First-principles data

r2SCAN gives protactinium dicarbide (PaC₂) (I4/mmm) a formation energy of -0.5 eV/atom.

AM05 gives a neutral P vacancy in MgCdPI (P3m1) (under -1% of biaxial strain in the (0001) plane (on the ordered crystal's own axes), 36-atom cell) a calculated largest energy gap near the Fermi level of 0.678 eV and a calculated HOMO-LUMO energy gap ΔEHL of 0.000 eV.

vdW-DF-C09 predicts that a v(O)× center in tetragonal tin monoxide (periodic cell with 32 atoms) has a N(E) within ~0.4 eV of EF of 0.057 states/eV per atom.

BLYP predicts that MoWTe₄ (Cm) has a calculated smallest direct gap of 0.986 eV.

PBE predicts that GeSi2C2Sn (P3m1) has a N(E) within ~0.2 eV of EF of 0.128 states/eV per atom.

PBEsol predicts that a (112̄0)-oriented Al₅P₃As₂ surface (R3m) (slab thickness = 5.9 Å) has a surface energy γ of 1.0 J/m^2.

PBEsol gives the (100) surface of Cd2SeTe (Pmn21) (6.7 Å film) a surface energy γ of 0.3 J/m^2.

HSE06@PBE gives Mo₂WS₄Se₂ (Cm) a calculated smallest direct gap of 1.972 eV.

r2SCAN predicts that a Bi(Ge) center in A15 niobium-germanium (Pm3̄n) (25% Bi doping) has a lattice parameter a of 5.202 Å, a mean dopant–neighbour distance over the 12 closest atoms of 2.987 Å and a relative change in mean atomic volume of 3.393 %.

PBE+SOC gives a (001) film of TaSi2 (about 8 Å thick) a N(E) within ~0.2 eV of EF of 0.381 states/eV per atom.

r2SCAN gives a N(O) center in cupric oxide (CuO) (P4₂/mmc) (1 out of 16) a N(E) within ~0.4 eV of EF of 0.536 states/eV per atom.

PBE gives a (001)-oriented orthorhombic manganese phosphide surface (Pnma) (slab thickness = 11.7 Å) a N(E) within ~0.2 eV of EF of 0.562 states/eV per atom, a spin polarization around the Fermi energy of -35.81 % and a highest spin moment of any atom of 2.195 μB.

PBEsol predicts that a (112̄0)-oriented CdSnSeTe surface (R3m) (slab thickness = 8.5 Å) has a ⟨dNN⟩ of 2.728 Å, a vertical distance between the film's topmost and bottommost nuclei of 7.306 Å and a minimum distance between any two atoms of 2.672 Å.

PBEsol gives Ga₅Pd (I4/mcm) a N(E) within ~0.4 eV of EF of 0.260 states/eV per atom.

PBEsol gives Cd3TeS2 (Cmc21) a maximum phonon frequency at Γ (simulation cell) of 283.4 cm^-1 and a CdS–CdTe mixing energy (P63mc endmembers as reference) of 14.05 meV per atom.

PBEsol predicts that Fe (Fm-3m) (remark: doubtful) has a highest spin moment of any atom of 0.175 μB. Measurements on Fe (γ, Fm-3m) find an ordered moment of 0.7 μB (for Fe, neutron diffraction).

PET-OMat-S (machine-learned potential) predicts that rock-salt HgTe (Fm-3m) has an atomic volume of 29 Å³/atom. Experimentally, HgTe (F-43m) has a volume of 33.85 Å³/atom (diffraction).

PBEsol predicts that the (100) surface of ZrTiSi2 (Pmn21) (7.4 Å film) has an E_vac − EF of 3.8 eV.

WC predicts that a (112̄0)-cut slab of TaVC₂ (~9 Å slab cut parallel to {110} of the cubic parent structure, with W occupying the outermost V sites) has an E_vac − EF of 4.3 eV.

rev-vdW-DF2 predicts that a Geᵢ× center in GeBiSbTe₄ (R3m) (28-atom supercell, referenced to the pure elements) has an energy of formation of 1.7 eV.

PET-MAD-S 1.6 (machine-learned potential) gives a (112̄0)-oriented CuPt-type AlInP₂ surface (slab thickness = 10.0 Å) a surface energy γ of 0.8 J/m^2.

mBJ predicts that Au₂LiCsS₂ (C2/m) has an effective mass of electrons of 0.45 m_e.

LDA gives SnTaSe₄ (P2/m) a K0 of 45 GPa.

r2SCAN+SOC gives a (0001)-oriented Bi₂Sn₃ surface (P3̄m1) (slab thickness = 7.0 Å) a calculated band gap of 0.0 eV.

HSE06@PBE gives a (001) slab of galena (lead(II) sulfide) (slab thickness = 14.6 Å) a calculated band gap of 1.0 eV. When bulk PbS (Fm-3m) is measured, the band gap is 0.41 eV (powder, diffuse reflectance).

PBEsol predicts that a Te(Sb) center in CuPt-ordered In₂AsSb (R3m) (1 out of 7) has a substitution energy of -0.1 eV.

rSCAN predicts that Ti2GeO6 (C222) (remark: doubtful) has an orientationally averaged effective hole mass (harmonic average) of 2.321 m_e.

PBEsol predicts that a (110)-oriented Pb₃SeTe₂ surface (I4/mmm) (slab thickness = 9.5 Å) has a surface energy γ of 0.3 J/m^2.

PBEsol predicts that a sheet of TaSeSI2 has an ionization potential (IP) of 5.0 eV.

LDA gives a (100)-oriented InSc₂YN₄ surface (I4̄m2) (slab thickness = 11.5 Å) a conduction band minimum below the vacuum level of 2.9 eV.

PBEsol gives Sc₂YN₃ (I4/mmm) (remark: doubtful) a min. optical phonon freq. at Γ (imag. as negative) of -57.88 cm^-1.

PBEsol gives a Pt(Ge)× center in PtTiGe (R3m) (24-atom supercell at -0.5% (111) epitaxial strain) an average outward breathing displacement of the defect's nearest neighbours of 0.101 Å and a max. displacement of host atoms of 0.131 Å.